DFT results

AgHg<sub>2</sub>GaS<sub>4</sub> (I-42m), (001) in-plane biaxial strain of +2% | PET-OMat-S (machine-learned potential) | energy relative to the unstrained cell: 2.865 meV/atom | mean in-plane stress, positive in tension: 0.914 GPa
Hf<sub>3</sub>TaN (Pm-3m) | PET-OMAD-S (machine-learned potential) | energy of formation: -0.8 eV/atom
Au<sub>3</sub>SnBi<sub>2</sub> (I4/mmm) | HSE12s | calculated band gap: 0.0 eV
Nb<sub>4</sub>InB<sub>2</sub>P (P-6m2) | HSE06 hybrid DFT | energy of formation: -0.8 eV/atom
TaPd<sub>2</sub>Ni (P4/mmm), (001) in-plane biaxial strain of -2.4% | r2SCAN+rVV10 | density of states within about 0.2 eV of the Fermi level: 1.218 states/eV per atom | mean Fermi velocity: 2.039 10⁵ m/s | spin polarisation near the Fermi level: 45.61 % | largest spin moment on one atom: 0.289 μB | energy relative to the unstrained cell: 18.59 meV/atom | mean in-plane stress, positive in tension: -9.016 GPa
Ni<sub>5</sub>Pb (Cmmm) | HSE06 hybrid DFT (remark: doubtful: it relaxed to a cell whose proportions differ from the given one's by over 8%) | calculated band gap: 0.0 eV
SrCu2Ag3 (R3m) | MACE-MPA-0 (machine-learned potential) | highest zone-centre vibration of the computed cell: 200.9 cm⁻¹
BaCuP (P63/mmc) | optB88-vdW | lowest optical phonon at the zone centre (negative if imaginary): 73.75 cm⁻¹
Cs<sub>2</sub>VOF<sub>5</sub> (I4mm) | PBEsol+DMFT | calculated band gap: 2.9 eV
ordered InSBr<sub>0.5</sub>I<sub>0.5</sub> (Pmm2) | r2SCAN+rVV10 (remark: doubtful) | mean electron mass: 0.79 m_e
ZrCu2In (Pmmm) | DFT (PBEsol) (remark: without LO-TO splitting) | top optical phonon: 196 cm-1
InAl<sub>2</sub>P<sub>2</sub>As (Imm2) | DFT (PBEsol) (remark: doubtful) | hole mass (harmonic mean over directions): 0.524 m_e
PdNiAgIn<sub>2</sub> (P3m1) | DFT-LDA | volume: 17 Å³/atom
Ni3GaSi2 (P6/mmm) | MACE-MPA-0 (machine-learned potential) | bulk modulus: 161 GPa
Sr3Al2As4 (C2/c) | MS-B86bl (remark: doubtful: it includes the strain energy of another functional's geometry) | energy of formation: -1.0 eV/atom
CrGeS<sub>2</sub> (R-3m) | r2SCAN meta-GGA (remark: not the ground state) | energy of formation: -0.5 eV/atom
MgAgCu<sub>2</sub> (I-4m2) | DFT (PBEsol) | lowest optical phonon at the zone centre (negative if imaginary): 109.8 cm⁻¹ | resistivity from phonons at 300 K (in the basal plane): 3.718 μΩ cm | resistivity from phonons at 300 K (along c): 3.411 μΩ cm | electron-phonon coupling constant λ: 0.210 | electrons' mean free path at 300 K: 22.82 nm
AlInGaBAs<sub>4</sub> (Pm) | DFT-LDA | lowest optical phonon at the zone centre (negative if imaginary): 53.52 cm⁻¹
HfMoB<sub>2</sub> (Amm2) | PBEsol+DMFT | largest lasting moment of a d shell in the paramagnet: 0.044 μB | largest instantaneous moment of a d shell: 1.708 μB | mass enhancement of the quasiparticles: 1.055
CoGaSn (F-43m) | r2SCAN meta-GGA | density: 8.087 g/cm³ | mean distance to the nearest neighbour: 2.546 Å | lattice constant a: 5.879 Å | mean distance from the Co site to its 8 nearest neighbours: 2.546 Å
Al<sub>3</sub>BP<sub>3</sub>As (Pmm2), (001) in-plane biaxial strain of +0.75% | r2SCAN meta-GGA | longest distance from As to its first shell of neighbours: 2.410 Å | strain normal to the (001) plane: -0.595 %
ordered In<sub>0.25</sub>Ga<sub>0.75</sub>N (P-4m2), under uniaxial strain of +2.25% in the [100] direction | SCAN0 | calculated smallest direct gap: 2.830 eV; vs measured: In0.25Ga0.75N (alloy, P63mc): band gap 2.55 eV (film, 105 nm, 295 K, optical transmission)
Sr<sub>2</sub>MnSnO<sub>6</sub> (I4/m) | PET-OMat-S (machine-learned potential) | lowest optical phonon at the zone centre (negative if imaginary): -43.84 cm⁻¹
Sn<sub>6</sub>CSi<sub>3</sub> (R3m) | HSE06 hybrid DFT (remark: doubtful: this method may have relaxed the cell to another structure than the given one) | volume: 26 Å³/atom
In<sub>2</sub>Si<sub>2</sub>S<sub>3</sub>O<sub>3</sub> (P1), under uniaxial strain of +2% in the [001] direction | PET-MAD-S 1.6 (machine-learned potential) (remark: without LO-TO splitting) | top optical phonon: 836 cm-1
Mn3N (P6322) | r2SCAN meta-GGA (remark: not the ground state; without LO-TO splitting) | top optical phonon: 516 cm-1
Al<sub>4</sub>SiC<sub>4</sub> (P6<sub>3</sub>mc), under uniaxial strain of +1.5% in the [11-20] direction | r2SCAN meta-GGA | static permittivity: 15
ordered Cd<sub>0.2</sub>Hg<sub>0.6</sub>Zn<sub>0.2</sub>Te (R3m) | DFT (PBEsol) | lowest optical phonon at the zone centre (negative if imaginary): 17.37 cm⁻¹
Na3CuCl4 (I-42m) | r2SCAN meta-GGA | bulk modulus: 24 GPa
ScZn<sub>3</sub> (P6<sub>3</sub>/mmc) | HSE06 hybrid DFT | calculated band gap: 0.0 eV
Cd<sub>3</sub>SSe<sub>2</sub> (Cc) | HSE06 hybrid DFT | volume: 28 Å³/atom
CaMgRh<sub>2</sub>N<sub>2</sub> (Fmmm) | r2SCAN meta-GGA | volume: 14 Å³/atom